{"formula": "orthorhombic ordered Ga₂Se₀.₅S₂.₅", "sg": "Pmm2", "xc": "DD-RSH-CAM with spin-orbit coupling", "computed bandgap [eV]": 2.27}
{"formula": "hexagonal PtLuAs", "sg": "P6₃/mmc", "xc": "DFT-r2SCAN", "computed bandgap [eV]": 0.00}
{"formula": "tetragonal RbICl₄", "sg": "I4/mcm", "xc": "r2SCAN+rVV10", "computed bandgap [eV]": 2.51}
{"formula": "LiPbIrF6", "sg": "P312", "xc": "DFT-HSE06", "computed bandgap [eV]": 3.81}
{"formula": "orthorhombic Mg₂PoTe", "sg": "Pbam", "xc": "DFT-HSE06", "computed bandgap [eV]": 2.54}
{"formula": "TbRhIn", "sg": "P-62m", "xc": "DFT-PBE", "remark": "4f levels left out", "computed bandgap [eV]": 0.00}
{"formula": "orthorhombic AlLi₄RbO₄", "sg": "C222₁", "xc": "DFT-HSE06", "computed bandgap [eV]": 6.02}
{"formula": "Mg3Br4Cl2", "sg": "Imma", "xc": "DFT-HSE06", "computed bandgap [eV]": 5.82}
{"formula": "tetragonal PdBa₂O₂Cl₂", "sg": "I4/mmm", "xc": "DFT-HSE06", "computed bandgap [eV]": 0.55}
{"formula": "orthorhombic InRbH₂", "sg": "Pnma", "xc": "DFT-r2SCAN", "computed bandgap [eV]": 1.46}
{"formula": "RbScO2", "sg": "R-3m", "xc": "DFT-HSE06", "computed bandgap [eV]": 4.92}
{"formula": "LiBS2", "sg": "I-42d", "xc": "r2SCAN+rVV10", "computed bandgap [eV]": 2.72}
{"formula": "orthorhombic CrNi₂LiO₄", "sg": "Imma", "xc": "r2SCAN+U", "computed bandgap [eV]": 1.56}
{"formula": "cubic Au₃La₃Sb₄", "sg": "I4̄3d", "xc": "DFT-PBE", "computed bandgap [eV]": 0.59, "measured": "band gap 0.15 eV (polycrystal, optical reflectivity)"}
{"formula": "trigonal Mg₂CaF₆", "sg": "P3̄1m", "xc": "DFT-r2SCAN", "computed bandgap [eV]": 8.22}
{"formula": "tetragonal PdTl₂Cl₄", "sg": "P4/mmm", "xc": "DFT-r2SCAN", "computed bandgap [eV]": 1.16}
{"formula": "trigonal BiLiTe₂", "sg": "P3̄m1", "xc": "rev-vdW-DF2", "computed bandgap [eV]": 0.92}
{"formula": "trigonal potassium phosphide", "sg": "P3̄c1", "xc": "DD-r2SCANH", "computed bandgap [eV]": 1.29}
{"formula": "Cs2Te3", "sg": "Cmc21", "xc": "DFT-HSE06", "computed bandgap [eV]": 1.17}
{"formula": "hexagonal CdHgSrF₆", "sg": "P6̄", "xc": "DFT-HSE06", "computed bandgap [eV]": 4.75}
{"formula": "tetragonal NbTaTe", "sg": "P4/nmm", "xc": "r2SCAN+rVV10", "computed bandgap [eV]": 0.00}
{"formula": "Ag2TeS3", "sg": "Cc", "xc": "DD-r2SCANH with spin-orbit coupling", "computed bandgap [eV]": 2.23}
{"formula": "Pb3Zn3WSi2O12F2", "sg": "P321", "xc": "DFT-HSE06", "computed bandgap [eV]": 4.73}
{"formula": "monoclinic Al₂AgCl₈", "sg": "C2/m", "xc": "r2SCAN+rVV10", "computed bandgap [eV]": 0.69}